Calculated properties

| Crystal | Symmetry | System | Method | Volume [Å³/atom] | observed |
|---|---|---|---|---|---|
| Ca2Mg2Au4AlGa | C222 | - | MS1 | 21.1 | - |
| ScLiO2 | R-3m, rhombohedral | - | DFT-HSE06 | 12.5 | - |
| Sn2Be2SSe3 | P3m1, trigonal | - | DFT-PBEsol | 23.2 | - |
| ZrS | P4/nmm, tetragonal | - | optB88-vdW | 18.2 | volume = 19.88 Å³/atom (diffraction) |
| chalcopyrite AgGaSe2 | I-42d | - | DFT-r2SCAN | 24.9 | volume = 24.26 Å³/atom (diffraction) |
| La3Au3Bi2SbH3 | R3, rhombohedral | - | rMS-RPBEl | 21.5 | - |
| BSi2Bi | I-42d | - | PET-OMAD-S (machine-learned potential) | 19.1 | - |
| FrAgHgS2 | I-4m2, tetragonal | - | PET-MAD-S 1.6+D3(BJ) (machine-learned potential) | 27.4 | - |
| NbCr2C2 | R-3m, rhombohedral | - | DFT-PBEsol | 10.3 | - |
| NaSbS | P21/m, monoclinic | - | DFT (LDA) | 27.1 | - |
| h-BN | P63/mmc, hexagonal | at a pressure of 2 GPa | GFN1-xTB (tight binding) | 8.4 | BN (P63/mmc) at ambient pressure: volume = 9.04 Å³/atom (diffraction) |
| HfCo3B | Pm-3m, cubic | - | AM05 | 11.0 | - |
| Mg2RuGa3 | R-3m, rhombohedral | - | WC | 16.5 | - |
| CuCNS | P63mc, hexagonal | ε_biax = +1% in the (10-10) plane | MACE-MPA-0 (machine-learned potential) | 18.0 | unstrained CuCNS (Pbca): volume = 16.53 Å³/atom (diffraction) |
| BaMg2Bi2O8 | R-3, rhombohedral | - | PET-OMat-S+D3(BJ) (machine-learned potential) | 14.8 | - |
| ZnP2 | P63/mmc, hexagonal | - | DFT-r2SCAN | 15.8 | ZnP2 (P41212): volume = 19.99 Å³/atom (diffraction) |
| Ba2Cd3AuGe4 | C222, orthorhombic | - | PET-MAD-S 1.6 (machine-learned potential) | 24.2 | - |
| In4PTe3 | Pm-3m, cubic | - | PET-OMAD-S (machine-learned potential) | 27.0 | - |
| In5N3As2 | R-3m | - | DFT-PBEsol | 16.3 | - |
| NbAlCo4 | F-43m | - | DFT-PBEsol | 11.8 | - |
| Ti6PdPt | Pm-3, cubic | ε_biax = +0.75% in the (110) plane | DFT-PBEsol | 15.6 | - |
| Ta2Si3C4Ge | I-4m2, tetragonal | ε_biax = -4.5% in the (110) plane | MS-PBEl | 13.2 | - |
| ordered BaS0.8Se0.2 | C2/m, monoclinic | - | DFT-PBEsol | 32.4 | - |
| CuInSnSe4 | I-4, tetragonal | - | PET-OMat-S (machine-learned potential) | 28.0 | - |